Relaxed structures from a DFT study of Gd on Mo's site in MoSe2 (P63/mmc)

They can include metastable forms and reference structures, such as a clean host or a free molecule. Learned potentials proposed many of the starting structures, and made any amorphous part.

A periodic cell (GdMo17Se36, charge -1), relaxed in r2SCAN+rVV10 with forces of up to 0.11 eV/Å left:
54
Lattice="9.916 0 0 4.958 8.5875 0 0 0 13.0926" pbc="T T T"
Se 1.816 0.858 1.542
Se 8.082 0.85 1.525
Se 4.949 0.951 1.601
Se 3.313 3.826 1.631
Se 6.636 3.817 1.635
Se 9.915 4.007 1.552
Se 4.965 6.711 1.635
Se 8.292 6.694 1.582
Se 11.553 6.678 1.595
Mo 3.347 1.891 3.269
Mo 6.541 1.883 3.271
Gd 9.888 1.883 3.267
Mo 4.972 4.783 3.271
Mo 11.57 4.824 3.272
Mo 8.271 4.863 3.272
Mo 6.696 7.59 3.268
Mo 9.91 7.628 3.27
Mo 13.154 7.582 3.269
Se 4.949 0.948 4.939
Se 3.313 3.823 4.91
Se 6.636 3.814 4.907
Se 4.967 6.712 4.905
Se 11.554 6.678 4.945
Se 8.085 0.85 5.012
Se 1.817 0.857 4.992
Se 9.915 4.002 4.992
Se 8.291 6.695 4.958
Se 3.306 1.908 8.156
Se 6.61 1.908 8.156
Se 9.916 1.907 8.156
Se 4.958 4.771 8.155
Se 8.262 4.77 8.156
Se 11.569 4.77 8.155
Se 6.611 7.633 8.158
Se 9.917 7.635 8.157
Se 13.22 7.633 8.156
Mo 1.658 0.959 9.817
Mo 4.962 0.96 9.816
Mo 8.267 0.958 9.816
Mo 3.311 3.821 9.816
Mo 6.614 3.821 9.816
Mo 9.921 3.822 9.815
Mo 4.962 6.682 9.815
Mo 8.268 6.684 9.816
Mo 11.575 6.683 9.816
Se 3.305 1.909 11.477
Se 6.609 1.908 11.476
Se 9.915 1.909 11.476
Se 4.958 4.771 11.477
Se 8.263 4.771 11.473
Se 11.569 4.771 11.475
Se 6.61 7.633 11.475
Se 9.918 7.634 11.475
Se 13.221 7.633 11.475

A periodic cell (GdMo17Se36, charge -1, atomic moments summing to 1.7 μB), relaxed in r2SCAN+rVV10 with forces of up to 0.11 eV/Å left:
54
Lattice="9.916 0 0 4.958 8.5875 0 0 0 13.0926" pbc="T T T"
Se 1.829 0.853 1.526
Se 8.111 0.869 1.528
Se 9.916 4.027 1.531
Se 4.972 0.935 1.569
Se 3.271 3.8 1.648
Se 6.625 3.814 1.638
Se 4.96 6.692 1.636
Se 8.286 6.697 1.576
Se 11.557 6.709 1.572
Mo 3.394 1.835 3.27
Mo 6.538 1.869 3.27
Gd 9.921 1.91 3.269
Mo 4.947 4.763 3.27
Mo 8.248 4.868 3.271
Mo 11.55 4.886 3.27
Mo 6.681 7.572 3.269
Mo 9.918 7.638 3.27
Mo 13.156 7.59 3.27
Se 3.271 3.799 4.892
Se 6.625 3.813 4.902
Se 4.961 6.692 4.904
Se 1.83 0.852 5.011
Se 4.973 0.934 4.972
Se 8.112 0.867 5.012
Se 9.916 4.025 5.011
Se 8.286 6.697 4.965
Se 11.558 6.707 4.969
Se 3.305 1.908 8.157
Se 6.61 1.908 8.157
Se 9.916 1.908 8.155
Se 4.956 4.77 8.153
Se 8.26 4.769 8.157
Se 11.569 4.771 8.156
Se 6.608 7.632 8.158
Se 9.915 7.634 8.158
Se 13.221 7.634 8.156
Mo 1.657 0.958 9.816
Mo 4.962 0.96 9.816
Mo 8.268 0.959 9.816
Mo 3.311 3.821 9.816
Mo 6.612 3.821 9.816
Mo 9.92 3.822 9.815
Mo 4.961 6.68 9.815
Mo 8.266 6.683 9.816
Mo 11.574 6.683 9.815
Se 3.305 1.908 11.476
Se 6.611 1.908 11.476
Se 9.916 1.908 11.476
Se 4.956 4.769 11.478
Se 8.261 4.769 11.473
Se 11.569 4.771 11.474
Se 6.608 7.632 11.474
Se 9.916 7.632 11.473
Se 13.221 7.633 11.474

A periodic cell (GdMo17Se36, charge +1), relaxed in r2SCAN+rVV10 with forces of up to 0.21 eV/Å left:
54
Lattice="9.916 0 0 4.958 8.5875 0 0 0 13.0926" pbc="T T T"
Se 1.819 0.842 1.508
Se 4.979 0.919 1.527
Se 8.12 0.868 1.51
Se 9.903 4.047 1.514
Se 8.278 6.713 1.504
Se 11.566 6.718 1.537
Se 3.263 3.787 1.613
Se 6.654 3.803 1.609
Se 4.963 6.667 1.597
Mo 3.393 1.799 3.22
Mo 6.529 1.85 3.237
Gd 9.914 1.92 3.247
Mo 4.957 4.734 3.234
Mo 8.233 4.935 3.247
Mo 11.55 4.896 3.216
Mo 6.672 7.543 3.241
Mo 9.906 7.631 3.232
Mo 13.174 7.582 3.239
Se 3.25 3.788 4.842
Se 4.962 0.922 4.94
Se 6.644 3.801 4.871
Se 4.956 6.665 4.879
Se 11.558 6.704 4.929
Se 1.827 0.839 4.972
Se 8.105 0.861 4.975
Se 9.898 4.064 4.965
Se 8.283 6.724 4.964
Se 3.306 1.904 8.171
Se 6.611 1.905 8.172
Se 9.917 1.906 8.169
Se 4.958 4.766 8.174
Se 8.26 4.768 8.172
Se 11.57 4.766 8.17
Se 6.609 7.63 8.176
Se 9.916 7.633 8.174
Se 13.223 7.631 8.171
Mo 1.658 0.958 9.83
Mo 4.962 0.96 9.829
Mo 8.27 0.959 9.828
Mo 3.31 3.818 9.831
Mo 6.614 3.819 9.832
Mo 9.922 3.822 9.825
Mo 4.961 6.681 9.83
Mo 8.268 6.683 9.829
Mo 11.575 6.682 9.827
Se 3.304 1.906 11.485
Se 6.61 1.906 11.482
Se 9.914 1.91 11.482
Se 4.952 4.766 11.484
Se 8.265 4.77 11.479
Se 11.565 4.772 11.482
Se 6.607 7.635 11.482
Se 9.918 7.633 11.477
Se 13.219 7.634 11.481

A periodic cell (GdMo17Se36, charge +1, atomic moments summing to 1.7 μB), relaxed in r2SCAN+rVV10:
54
Lattice="9.916 0 0 4.958 8.5875 0 0 0 13.0926" pbc="T T T"
Se 1.818 0.856 1.534
Se 8.109 0.863 1.531
Se 9.915 4.008 1.536
Se 4.963 0.939 1.582
Se 3.292 3.809 1.638
Se 6.633 3.809 1.641
Se 4.962 6.703 1.64
Se 8.29 6.694 1.576
Se 11.553 6.691 1.579
Mo 3.377 1.858 3.273
Mo 6.53 1.859 3.275
Gd 9.912 1.903 3.271
Mo 4.959 4.771 3.273
Mo 8.266 4.874 3.274
Mo 11.559 4.86 3.272
Mo 6.701 7.583 3.272
Mo 9.918 7.636 3.273
Mo 13.135 7.587 3.271
Se 3.29 3.812 4.907
Se 6.632 3.812 4.907
Se 4.96 6.705 4.904
Se 1.813 0.861 5.01
Se 4.959 0.941 4.965
Se 8.108 0.868 5.013
Se 9.913 4.013 5.008
Se 8.288 6.699 4.969
Se 11.554 6.695 4.965
Se 3.306 1.905 8.16
Se 6.61 1.906 8.16
Se 9.917 1.905 8.156
Se 4.958 4.768 8.157
Se 8.263 4.768 8.159
Se 11.57 4.768 8.157
Se 6.611 7.632 8.162
Se 9.916 7.633 8.161
Se 13.222 7.632 8.159
Mo 1.657 0.959 9.816
Mo 4.962 0.959 9.815
Mo 8.267 0.958 9.813
Mo 3.309 3.821 9.813
Mo 6.614 3.821 9.813
Mo 9.921 3.821 9.81
Mo 4.962 6.682 9.813
Mo 8.266 6.683 9.813
Mo 11.573 6.683 9.812
Se 3.304 1.911 11.47
Se 6.61 1.911 11.468
Se 9.914 1.911 11.471
Se 4.956 4.772 11.469
Se 8.262 4.772 11.464
Se 11.567 4.773 11.466
Se 6.608 7.634 11.467
Se 9.916 7.634 11.466
Se 13.219 7.634 11.467

A periodic cell (GdMo17Se36, atomic moments summing to 0.9 μB), relaxed in r2SCAN+rVV10 with forces of up to 0.18 eV/Å left:
54
Lattice="9.916 0 0 4.958 8.5875 0 0 0 13.0926" pbc="T T T"
Se 1.833 0.842 1.539
Se 8.102 0.863 1.534
Se 9.909 4.029 1.546
Se 4.966 0.939 1.581
Se 3.279 3.805 1.643
Se 6.63 3.815 1.635
Se 4.963 6.701 1.635
Se 8.293 6.697 1.559
Se 11.554 6.701 1.581
Mo 3.382 1.847 3.27
Mo 6.54 1.874 3.269
Gd 9.914 1.901 3.27
Mo 4.955 4.769 3.27
Mo 8.245 4.886 3.272
Mo 11.55 4.871 3.271
Mo 6.701 7.558 3.269
Mo 9.909 7.632 3.27
Mo 13.155 7.59 3.271
Se 3.28 3.804 4.897
Se 6.629 3.814 4.906
Se 4.964 6.701 4.905
Se 1.833 0.842 4.998
Se 4.967 0.938 4.96
Se 8.103 0.862 5.006
Se 9.909 4.029 4.997
Se 8.293 6.697 4.981
Se 11.554 6.699 4.959
Se 3.305 1.906 8.158
Se 6.61 1.907 8.158
Se 9.916 1.906 8.157
Se 4.956 4.769 8.157
Se 8.261 4.769 8.159
Se 11.569 4.77 8.157
Se 6.61 7.633 8.161
Se 9.917 7.634 8.16
Se 13.22 7.632 8.158
Mo 1.658 0.959 9.818
Mo 4.962 0.96 9.816
Mo 8.268 0.959 9.816
Mo 3.31 3.821 9.816
Mo 6.613 3.821 9.816
Mo 9.921 3.821 9.814
Mo 4.961 6.682 9.815
Mo 8.267 6.683 9.816
Mo 11.574 6.683 9.815
Se 3.305 1.909 11.475
Se 6.609 1.908 11.473
Se 9.915 1.91 11.474
Se 4.955 4.77 11.474
Se 8.263 4.771 11.47
Se 11.567 4.772 11.473
Se 6.608 7.633 11.473
Se 9.917 7.634 11.472
Se 13.22 7.633 11.473

A periodic cell (GdMo17Se36, atomic moments summing to 2.6 μB), relaxed in r2SCAN+rVV10 with forces of up to 0.10 eV/Å left:
54
Lattice="9.916 0 0 4.958 8.5875 0 0 0 13.0926" pbc="T T T"
Se 1.822 0.856 1.527
Se 8.105 0.863 1.525
Se 9.916 4.019 1.528
Se 4.966 0.936 1.572
Se 3.289 3.808 1.639
Se 6.629 3.811 1.637
Se 4.961 6.7 1.637
Se 8.291 6.696 1.577
Se 11.552 6.698 1.572
Mo 3.382 1.855 3.271
Mo 6.529 1.863 3.273
Gd 9.913 1.907 3.27
Mo 4.955 4.769 3.27
Mo 8.261 4.865 3.272
Mo 11.561 4.864 3.27
Mo 6.691 7.584 3.268
Mo 9.92 7.638 3.27
Mo 13.141 7.585 3.267
Se 3.288 3.81 4.901
Se 6.63 3.812 4.904
Se 4.961 6.7 4.903
Se 1.823 0.856 5.013
Se 4.964 0.934 4.97
Se 8.104 0.864 5.015
Se 9.915 4.018 5.013
Se 8.289 6.699 4.963
Se 11.554 6.7 4.968
Se 3.306 1.907 8.159
Se 6.61 1.906 8.159
Se 9.916 1.906 8.157
Se 4.957 4.769 8.156
Se 8.262 4.769 8.158
Se 11.568 4.769 8.157
Se 6.609 7.631 8.16
Se 9.915 7.633 8.161
Se 13.222 7.633 8.158
Mo 1.658 0.958 9.816
Mo 4.963 0.96 9.817
Mo 8.268 0.959 9.816
Mo 3.311 3.821 9.816
Mo 6.613 3.821 9.815
Mo 9.921 3.822 9.815
Mo 4.962 6.682 9.816
Mo 8.266 6.683 9.816
Mo 11.574 6.683 9.815
Se 3.303 1.909 11.474
Se 6.611 1.909 11.473
Se 9.915 1.909 11.474
Se 4.956 4.771 11.475
Se 8.261 4.771 11.471
Se 11.568 4.772 11.472
Se 6.609 7.633 11.473
Se 9.915 7.632 11.47
Se 13.219 7.633 11.472

A periodic cell (GdMo17Se36, charge -3), relaxed in r2SCAN+rVV10 with forces of up to 0.12 eV/Å left:
54
Lattice="9.916 0 0 4.958 8.5875 0 0 0 13.0926" pbc="T T T"
Se 1.818 0.876 1.513
Se 8.129 0.879 1.517
Se 9.931 4.002 1.514
Se 4.977 0.951 1.585
Se 3.303 3.815 1.646
Se 6.635 3.82 1.638
Se 4.972 6.701 1.641
Se 8.289 6.696 1.607
Se 11.574 6.701 1.59
Mo 3.374 1.864 3.273
Mo 6.557 1.881 3.272
Gd 9.916 1.905 3.268
Mo 4.969 4.777 3.273
Mo 8.28 4.835 3.271
Mo 11.564 4.848 3.272
Mo 6.674 7.612 3.273
Mo 9.931 7.643 3.273
Mo 13.174 7.6 3.276
Se 3.303 3.816 4.899
Se 6.637 3.821 4.904
Se 4.973 6.699 4.909
Se 8.289 6.694 4.937
Se 1.816 0.875 5.029
Se 4.977 0.949 4.962
Se 8.128 0.876 5.033
Se 9.929 3.997 5.027
Se 11.574 6.699 4.957
Se 4.97 4.779 8.148
Se 3.319 1.916 8.156
Se 6.624 1.916 8.156
Se 9.929 1.917 8.154
Se 8.274 4.777 8.156
Se 11.582 4.779 8.154
Se 6.62 7.639 8.155
Se 9.927 7.641 8.156
Se 13.235 7.643 8.153
Mo 1.671 0.965 9.818
Mo 4.975 0.967 9.82
Mo 8.281 0.966 9.819
Mo 3.326 3.83 9.819
Mo 6.622 3.829 9.818
Mo 9.933 3.83 9.82
Mo 4.973 6.686 9.819
Mo 8.278 6.689 9.819
Mo 11.587 6.69 9.818
Se 3.318 1.915 11.484
Se 6.626 1.915 11.485
Se 9.93 1.915 11.483
Se 4.971 4.777 11.49
Se 8.272 4.777 11.482
Se 11.583 4.779 11.482
Se 6.621 7.64 11.482
Se 9.929 7.639 11.482
Se 13.235 7.641 11.482

A periodic cell (GdMo17Se36, charge -2, atomic moments summing to 0.8 μB), relaxed in r2SCAN+rVV10 with forces of up to 0.12 eV/Å left:
54
Lattice="9.916 0 0 4.958 8.5875 0 0 0 13.0926" pbc="T T T"
Se 1.821 0.865 1.53
Se 8.111 0.861 1.524
Se 9.928 3.994 1.538
Se 4.965 0.948 1.595
Se 3.317 3.82 1.636
Se 6.644 3.814 1.637
Se 4.976 6.704 1.639
Se 8.297 6.691 1.592
Se 11.566 6.681 1.592
Mo 3.367 1.883 3.273
Mo 6.554 1.876 3.272
Gd 9.914 1.888 3.279
Mo 4.978 4.778 3.272
Mo 8.283 4.848 3.273
Mo 11.578 4.827 3.273
Mo 6.695 7.596 3.272
Mo 9.924 7.629 3.271
Mo 13.166 7.587 3.271
Se 4.966 0.945 4.948
Se 3.318 3.819 4.908
Se 6.643 3.813 4.905
Se 4.976 6.704 4.905
Se 11.567 6.681 4.95
Se 1.829 0.861 5.02
Se 8.107 0.856 5.024
Se 9.928 3.996 5.014
Se 8.298 6.691 4.951
Se 4.958 4.772 8.149
Se 3.306 1.91 8.153
Se 6.61 1.909 8.153
Se 9.916 1.909 8.152
Se 8.261 4.771 8.153
Se 11.569 4.771 8.152
Se 6.609 7.633 8.154
Se 9.915 7.635 8.154
Se 13.221 7.634 8.152
Mo 1.658 0.959 9.814
Mo 4.962 0.961 9.815
Mo 8.267 0.959 9.814
Mo 3.312 3.822 9.815
Mo 6.612 3.822 9.815
Mo 9.921 3.823 9.814
Mo 4.962 6.681 9.814
Mo 8.266 6.683 9.814
Mo 11.574 6.683 9.814
Se 3.304 1.909 11.477
Se 6.611 1.908 11.477
Se 9.916 1.909 11.476
Se 4.958 4.771 11.48
Se 8.262 4.771 11.475
Se 11.569 4.771 11.475
Se 6.609 7.634 11.476
Se 9.916 7.633 11.475
Se 13.221 7.633 11.475

A periodic cell (GdMo37Se76, charge -1, atomic moments summing to 1.7 μB), relaxed in r2SCAN+rVV10:
114
Lattice="-11.5687 -8.5875 0 -13.2214 5.725 0 -6.6107 0 -13.0926" pbc="T T T"
Se -16.335 -7.755 -11.552
Se -18.19 -4.544 -11.55
Se -24.768 -4.791 -11.484
Se -21.472 -4.786 -11.459
Se -26.364 -1.954 -11.503
Se -9.988 -1.964 -11.483
Se -23.12 -1.918 -11.479
Se -13.259 -1.942 -11.485
Se -19.858 -1.831 -11.486
Se -16.529 -1.821 -11.502
Se -8.452 0.844 -11.54
Se -24.825 0.926 -11.483
Se -14.883 0.948 -11.491
Se -11.644 0.921 -11.484
Se -21.511 0.976 -11.484
Se -18.201 0.986 -11.48
Se -19.846 3.838 -11.459
Se -16.477 3.763 -11.493
Se -14.932 -4.804 -11.437
Mo -14.752 -6.775 -9.819
Gd -18.169 -6.675 -9.819
Mo -26.408 -3.846 -9.819
Mo -23.128 -3.829 -9.819
Mo -13.252 -3.843 -9.819
Mo -19.868 -3.706 -9.819
Mo -16.552 -3.666 -9.819
Mo -24.773 -0.977 -9.819
Mo -11.627 -0.989 -9.819
Mo -8.362 -1.017 -9.82
Mo -21.498 -0.916 -9.819
Mo -18.188 -0.909 -9.819
Mo -14.882 -0.941 -9.819
Mo -23.187 1.876 -9.819
Mo -19.859 1.927 -9.819
Mo -16.516 1.89 -9.819
Mo -13.255 1.893 -9.819
Mo -10.015 1.86 -9.819
Mo -18.098 4.68 -9.819
Se -21.472 -4.786 -8.179
Se -14.932 -4.805 -8.2
Se -11.604 -4.799 -8.155
Se -9.987 -1.964 -8.155
Se -23.12 -1.918 -8.159
Se -13.258 -1.941 -8.154
Se -19.857 -1.831 -8.152
Se -11.643 0.921 -8.155
Se -21.511 0.976 -8.154
Se -18.2 0.987 -8.159
Se -19.846 3.838 -8.18
Se -13.199 3.796 -8.155
Se -16.335 -7.756 -8.087
Se -18.189 -4.545 -8.088
Se -26.364 -1.954 -8.135
Se -16.529 -1.821 -8.136
Se -8.452 0.844 -8.099
Se -14.883 0.948 -8.148
Se -16.477 3.764 -8.145
Se -18.178 -6.679 -4.942
Se -14.87 -6.678 -4.932
Se -11.568 -6.679 -4.926
Se -23.137 -3.815 -4.932
Se -19.835 -3.815 -4.934
Se -16.523 -3.815 -4.934
Se -13.221 -3.818 -4.931
Se -9.918 -3.817 -4.931
Se -21.486 -0.954 -4.931
Se -18.179 -0.954 -4.933
Se -14.872 -0.953 -4.931
Se -11.569 -0.954 -4.934
Se -8.262 -0.957 -4.935
Se -4.958 -0.957 -4.933
Se -19.831 1.909 -4.935
Se -16.527 1.909 -4.932
Se -13.222 1.909 -4.932
Se -9.918 1.911 -4.935
Se -14.874 4.772 -4.93
Mo -13.22 -7.633 -3.267
Mo -21.485 -4.77 -3.273
Mo -18.178 -4.77 -3.278
Mo -14.873 -4.77 -3.272
Mo -11.568 -4.77 -3.267
Mo -8.262 -4.77 -3.275
Mo -23.136 -1.908 -3.267
Mo -19.831 -1.907 -3.273
Mo -16.525 -1.908 -3.273
Mo -13.22 -1.908 -3.273
Mo -9.915 -1.907 -3.274
Mo -6.609 -1.909 -3.272
Mo -18.179 0.955 -3.273
Mo -14.873 0.955 -3.272
Mo -11.569 0.955 -3.273
Mo -8.263 0.955 -3.279
Mo -4.957 0.954 -3.277
Mo -16.526 3.817 -3.272
Mo -13.22 3.817 -3.273
Se -14.877 -6.678 -1.612
Se -11.567 -6.679 -1.604
Se -23.138 -3.819 -1.611
Se -19.83 -3.817 -1.615
Se -16.527 -3.817 -1.613
Se -13.223 -3.815 -1.611
Se -9.912 -3.815 -1.612
Se -6.611 -3.818 -1.612
Se -21.481 -0.951 -1.612
Se -18.178 -0.954 -1.614
Se -14.874 -0.954 -1.613
Se -11.568 -0.953 -1.613
Se -8.262 -0.952 -1.616
Se -4.958 -0.953 -1.613
Se -16.527 1.908 -1.613
Se -13.221 1.91 -1.612
Se -9.915 1.908 -1.616
Se -6.611 1.909 -1.619
Se -14.873 4.768 -1.611

A periodic cell (GdMo37Se76, charge +1), relaxed in r2SCAN+rVV10:
114
Lattice="-11.5687 -8.5875 0 -13.2214 5.725 0 -6.6107 0 -13.0926" pbc="T T T"
Se -16.317 -7.75 -11.56
Se -18.181 -4.514 -11.556
Se -24.751 -4.782 -11.517
Se -21.444 -4.781 -11.48
Se -14.927 -4.797 -11.473
Se -9.983 -1.962 -11.507
Se -26.343 -1.948 -11.527
Se -23.106 -1.913 -11.508
Se -13.249 -1.939 -11.515
Se -19.85 -1.803 -11.528
Se -16.516 -1.799 -11.536
Se -8.451 0.85 -11.547
Se -24.818 0.934 -11.517
Se -11.648 0.923 -11.52
Se -21.504 0.986 -11.515
Se -18.194 0.997 -11.51
Se -14.87 0.957 -11.518
Se -19.832 3.847 -11.491
Se -16.461 3.765 -11.519
Mo -14.736 -6.766 -9.849
Gd -18.153 -6.659 -9.838
Mo -26.39 -3.841 -9.848
Mo -23.11 -3.828 -9.847
Mo -13.248 -3.842 -9.848
Mo -19.853 -3.657 -9.845
Mo -16.525 -3.638 -9.849
Mo -24.755 -0.963 -9.849
Mo -11.623 -0.978 -9.846
Mo -8.349 -1.016 -9.845
Mo -21.486 -0.906 -9.848
Mo -18.182 -0.898 -9.848
Mo -14.869 -0.935 -9.848
Mo -10.026 1.844 -9.844
Mo -23.179 1.876 -9.847
Mo -19.853 1.941 -9.847
Mo -16.508 1.895 -9.848
Mo -13.241 1.908 -9.846
Mo -18.09 4.689 -9.847
Se -21.446 -4.779 -8.211
Se -14.928 -4.798 -8.225
Se -11.598 -4.792 -8.179
Se -9.985 -1.964 -8.185
Se -26.343 -1.948 -8.17
Se -23.108 -1.912 -8.187
Se -13.251 -1.941 -8.18
Se -19.851 -1.8 -8.166
Se -16.517 -1.799 -8.16
Se -11.651 0.922 -8.171
Se -21.505 0.986 -8.179
Se -18.194 0.997 -8.185
Se -14.871 0.956 -8.176
Se -19.831 3.845 -8.201
Se -16.46 3.764 -8.176
Se -13.184 3.806 -8.177
Se -16.31 -7.755 -8.129
Se -18.181 -4.506 -8.132
Se -8.455 0.847 -8.137
Se -18.178 -6.678 -4.956
Se -9.919 1.91 -4.95
Se -14.868 -6.679 -4.946
Se -11.567 -6.679 -4.937
Se -23.137 -3.814 -4.944
Se -19.834 -3.813 -4.949
Se -16.523 -3.814 -4.949
Se -13.221 -3.819 -4.945
Se -9.918 -3.818 -4.943
Se -21.487 -0.954 -4.942
Se -18.179 -0.953 -4.946
Se -14.872 -0.953 -4.946
Se -11.568 -0.954 -4.948
Se -8.264 -0.957 -4.95
Se -4.957 -0.957 -4.948
Se -19.834 1.908 -4.946
Se -16.528 1.908 -4.946
Se -13.222 1.911 -4.946
Se -14.873 4.773 -4.943
Mo -13.221 -7.633 -3.281
Mo -21.484 -4.771 -3.289
Mo -18.178 -4.769 -3.294
Mo -14.873 -4.77 -3.288
Mo -11.569 -4.77 -3.281
Mo -8.263 -4.771 -3.285
Mo -23.136 -1.909 -3.28
Mo -19.832 -1.908 -3.287
Mo -16.525 -1.907 -3.289
Mo -13.221 -1.908 -3.289
Mo -9.915 -1.908 -3.289
Mo -6.611 -1.909 -3.288
Mo -18.18 0.955 -3.287
Mo -14.874 0.956 -3.288
Mo -11.569 0.955 -3.29
Mo -8.263 0.955 -3.296
Mo -4.957 0.954 -3.294
Mo -16.526 3.816 -3.287
Mo -13.221 3.817 -3.286
Se -14.878 -6.679 -1.629
Se -11.568 -6.678 -1.619
Se -23.135 -3.82 -1.627
Se -19.83 -3.818 -1.633
Se -16.527 -3.817 -1.632
Se -13.224 -3.814 -1.627
Se -9.914 -3.813 -1.627
Se -6.612 -3.817 -1.629
Se -21.48 -0.954 -1.626
Se -18.178 -0.954 -1.631
Se -14.874 -0.953 -1.631
Se -11.568 -0.953 -1.632
Se -8.262 -0.951 -1.634
Se -4.958 -0.952 -1.632
Se -16.527 1.908 -1.63
Se -13.221 1.909 -1.629
Se -9.914 1.907 -1.634
Se -6.611 1.909 -1.639
Se -14.875 4.769 -1.626

A periodic cell (GdMo37Se76, atomic moments summing to 2.6 μB), relaxed in r2SCAN+rVV10:
114
Lattice="-11.5687 -8.5875 0 -13.2214 5.725 0 -6.6107 0 -13.0926" pbc="T T T"
Se -18.177 -4.533 -11.55
Se -16.326 -7.745 -11.549
Se -24.75 -4.779 -11.484
Se -9.988 -1.965 -11.497
Se -26.353 -1.942 -11.499
Se -23.105 -1.909 -11.484
Se -13.246 -1.934 -11.485
Se -19.843 -1.81 -11.5
Se -16.515 -1.818 -11.5
Se -8.461 0.84 -11.549
Se -24.807 0.931 -11.484
Se -11.646 0.922 -11.501
Se -21.494 0.985 -11.485
Se -18.186 0.994 -11.485
Se -14.871 0.958 -11.489
Se -16.455 3.768 -11.502
Se -21.445 -4.785 -11.448
Se -14.907 -4.791 -11.447
Se -19.833 3.858 -11.449
Gd -18.179 -6.674 -9.82
Mo -14.741 -6.75 -9.819
Mo -26.395 -3.841 -9.819
Mo -23.11 -3.815 -9.819
Mo -13.234 -3.837 -9.819
Mo -19.833 -3.662 -9.819
Mo -16.52 -3.666 -9.818
Mo -24.754 -0.971 -9.819
Mo -11.613 -0.978 -9.82
Mo -8.387 -1.031 -9.82
Mo -21.484 -0.91 -9.819
Mo -18.179 -0.898 -9.819
Mo -14.87 -0.932 -9.819
Mo -10.044 1.844 -9.819
Mo -23.171 1.886 -9.819
Mo -19.84 1.933 -9.819
Mo -16.51 1.901 -9.819
Mo -13.234 1.903 -9.819
Mo -18.053 4.695 -9.819
Se -21.445 -4.785 -8.19
Se -14.907 -4.791 -8.19
Se -11.585 -4.794 -8.154
Se -23.104 -1.909 -8.154
Se -13.246 -1.933 -8.154
Se -21.494 0.985 -8.153
Se -18.186 0.995 -8.154
Se -13.181 3.809 -8.153
Se -19.833 3.858 -8.19
Se -16.326 -7.745 -8.09
Se -18.177 -4.534 -8.088
Se -9.987 -1.964 -8.143
Se -26.353 -1.942 -8.139
Se -19.843 -1.81 -8.139
Se -16.515 -1.817 -8.138
Se -8.46 0.841 -8.09
Se -11.645 0.921 -8.138
Se -14.87 0.958 -8.15
Se -16.454 3.768 -8.136
Se -18.179 -6.679 -4.941
Se -14.87 -6.678 -4.931
Se -11.568 -6.679 -4.925
Se -23.136 -3.815 -4.931
Se -19.835 -3.815 -4.933
Se -16.523 -3.815 -4.933
Se -13.22 -3.818 -4.931
Se -9.917 -3.817 -4.93
Se -21.486 -0.954 -4.93
Se -18.178 -0.954 -4.931
Se -14.872 -0.954 -4.931
Se -11.569 -0.954 -4.931
Se -8.262 -0.958 -4.933
Se -4.959 -0.958 -4.933
Se -19.831 1.91 -4.933
Se -16.527 1.908 -4.931
Se -13.222 1.909 -4.931
Se -9.919 1.911 -4.933
Se -14.874 4.772 -4.93
Mo -13.221 -7.633 -3.267
Mo -21.485 -4.769 -3.272
Mo -18.178 -4.77 -3.278
Mo -14.873 -4.77 -3.273
Mo -11.568 -4.77 -3.267
Mo -8.261 -4.769 -3.274
Mo -23.136 -1.908 -3.267
Mo -19.831 -1.907 -3.273
Mo -16.525 -1.908 -3.273
Mo -13.22 -1.908 -3.272
Mo -9.915 -1.907 -3.273
Mo -6.61 -1.909 -3.272
Mo -18.179 0.955 -3.273
Mo -14.873 0.955 -3.272
Mo -11.569 0.956 -3.272
Mo -8.263 0.954 -3.279
Mo -4.957 0.954 -3.278
Mo -16.526 3.816 -3.273
Mo -13.22 3.817 -3.274
Se -14.878 -6.678 -1.614
Se -11.568 -6.679 -1.605
Se -23.138 -3.819 -1.612
Se -19.83 -3.817 -1.616
Se -16.527 -3.817 -1.614
Se -13.224 -3.815 -1.612
Se -9.912 -3.815 -1.613
Se -6.611 -3.818 -1.612
Se -21.481 -0.951 -1.613
Se -18.178 -0.954 -1.614
Se -14.874 -0.954 -1.614
Se -11.568 -0.953 -1.614
Se -8.262 -0.952 -1.616
Se -4.958 -0.953 -1.615
Se -16.527 1.908 -1.614
Se -13.221 1.911 -1.612
Se -9.914 1.908 -1.616
Se -6.611 1.909 -1.621
Se -14.873 4.768 -1.613
